crystal  space group  system  method  remark  result  expt.
PbTiBa₂O₆  P4/mmm, No. 123  -  revPBE  -  calculated energy gap 0.0 eV  -
SnPbBa₂O₆  P4/mmm, No. 123  -  SevenNet-0 (machine-learned potential)  -  lowest optical phonon frequency at Γ (imaginary shown as negative) -75.84 1/cm  -
K₂O₆IBr  Cm, No. 8  -  MACE-MPA-0 (machine-learned potential)  -  lowest optical phonon frequency at Γ (imaginary shown as negative) 33.29 1/cm  -
ZnCd₂S₂Se  P3m1, No. 156  -  PET-OMAD-S (machine-learned potential)  -  average volume per atom 24 A^3/atom  -
Mg₂SbI  R3m, No. 160  -  PBE+D3(BJ)  -  ρ_calc 3.533 g/cm³; average nearest-neighbour interatomic distance 2.763 Å; unit-cell edge length a 4.708 Å; lattice constant c 21.84 Å; mean distance between the antimony site and the 4 closest atoms 2.707 Å  -
SnGeSiO6  P2  -  WC  doubtful: it includes the strain energy of another functional's geometry  formation energy per atom -1.7 eV/atom  -
manganese aluminium boride MAB phase  -  -0.5% uniaxial strain along [100]  DFT-PBE  -  total magnetic moment per atom 0.2 Bohr magnetons per atom  -
CaSi₂ (calcium disilicide)  I4/mmm, No. 139  -  DFT-PBEsol  doubtful  unscreened plasma energy in the basal plane 8.490 eV  -
VP₂O₇  P2₁, No. 4  +2.4% biaxial strain in the (100) plane  PBEsol+U  -  total magnetic moment per atom 0.1 Bohr magnetons per atom  -
WTiTe₈  P422, No. 89  +1.2% biaxial strain in the (001) plane  DFT-PBEsol  -  average of the two in-plane principal stresses (tension taken as positive) 1.192 GPa  -
Zr₂Si₄C₅Ge  P3m1, No. 156  -  r2SCAN+rVV10  -  near-Fermi-level density of states (DOS, window half-width ≈ 0.4 eV) 0.111 states/eV per atom  -
Ge₂SbAlS₅  -  atomically thin sheet, -1.6% biaxial strain in its plane  hybrid DFT (HSE06)  doubtful  VBM depth below vacuum 4.6 eV  -
BaCaTi2O6  Fm-3m  +1% biaxial strain in the (110) plane  PET-OMAD-S (machine-learned potential)  -  average volume per atom 12 A^3/atom  -
Al₃Ag₆Au₅  P3m1, No. 156  -  DFT-PBEsol  -  near-Fermi-level density of states (DOS, window half-width ≈ 0.4 eV) 0.260 states/eV per atom  -
CuPt-ordered In₀.₅Ga₀.₅P  -  at 1 GPa  MACE-MPA-0 (machine-learned potential)  without LO-TO splitting  highest Γ-point phonon frequency 347 1/cm  In0.5Ga0.5P (alloy, F-43m) at ambient pressure: highest zone-centre phonon 372 cm⁻¹ (infrared transmission)
ordered Ta₀.₆Nb₀.₄C  R3̄m, No. 166  +0.5% biaxial strain in the (0001) plane  DFT-PBE  -  near-Fermi-level density of states (DOS, window half-width ≈ 0.2 eV) 0.351 states/eV per atom; E(ε) − E(0) 1.091 meV/atom; average of the two in-plane principal stresses (tension taken as positive) 2.992 GPa  -
Hf2ZrTiO8  Cm  -3% biaxial strain in the (010) plane  SevenNet-0 (machine-learned potential)  -  average volume per atom 13 A^3/atom  -
ScY  P6̄m2, No. 187  -  PET-MAD-S 1.6 (machine-learned potential)  -  lowest optical phonon frequency at Γ (imaginary shown as negative) 109.4 1/cm  -
cubic strontium titanium oxide  Pm3̄m, No. 221  -3% biaxial strain in the (111) plane  GLLB-SC  -  CBM effective mass 0.70 mₑ  SrTiO3 (Pm-3m): electron mass 1.5 mₑ (a cyclotron mass, at a low temperature, by quantum oscillations, on electron-doped single crystals)
hcp hafnium metal  P6₃/mmc, No. 194  +1.5% biaxial strain in the (10-10) plane  DFT-PBE  -  lowest optical phonon frequency at Γ (imaginary shown as negative) 82.32 1/cm  -
Mn₂ScInO₆  P3̄m1, No. 164  -  LAK  doubtful: it includes the strain energy of another functional's geometry  formation energy per atom -2.6 eV/atom  -
Ta₃CN₂  R32, No. 155  -  MACE-MPA-0 (machine-learned potential)  -  formation energy per atom -0.8 eV/atom  -
InGaAl2O6  R3  -  PW91  -  harmonic mean of the directional hole effective masses 1.829 mₑ  -
1T-TaS2  P-3m1  +0.5% uniaxial strain along [1-100]  PBE+D3(BJ)  -  average volume per atom 19 A^3/atom  unstrained TaS2 (Fmm2): volume 35.06 Å³/atom (diffraction)
ZrTi7Si8  Pmmm  +2% uniaxial strain along [100]  DFT-PBEsol  -  longest Si–X distance (X = first-shell neighbor) 2.874 Å; average lateral strain -0.518 %  -
Cr₄MgSe₈  R3m, No. 160  -  hybrid DFT (HSE06)  -  total magnetic moment per atom 0.8 Bohr magnetons per atom  -
In3Al2GaSe6  -  sheet, +1.5% uniaxial strain along a shortest lattice vector  DFT-PBE  doubtful  VBM depth below vacuum 6.1 eV  -
beta-Si3N4  P63/m  at 4 GPa, started as P63  PBE+D3  -  ΔH relative to I4̄3d -53.25 meV/atom  -
C (carbon)  Fd3̄m, No. 227  -1% biaxial strain in the (001) plane  DFT (r2SCAN)  -  harmonic mean of the directional hole effective masses 0.313 mₑ  C (diamond, Fd-3m): hole mass 1.1 m_e (single crystal, 1e+16 carriers per cm³, 300 K, type IIb, p-type, optical)
Al₆WTi  P4/mmm, No. 123  -  DFT-PBEsol  -  ρ_calc 5.416 g/cm³; average nearest-neighbour interatomic distance 2.681 Å; unit-cell edge length a 3.792 Å; lattice constant c 8.395 Å; mean distance between the tungsten site and the 12 closest atoms 2.782 Å  -
HfSiTe (hafnium silicon telluride)  P4/nmm, No. 129  -  optB88-vdW  -  near-Fermi-level density of states (DOS, window half-width ≈ 0.2 eV) 0.227 states/eV per atom  -
AlInCdO₄  R3m, No. 160  at 6 GPa  DFT-PBE  -  calculated smallest direct gap 1.154 eV  -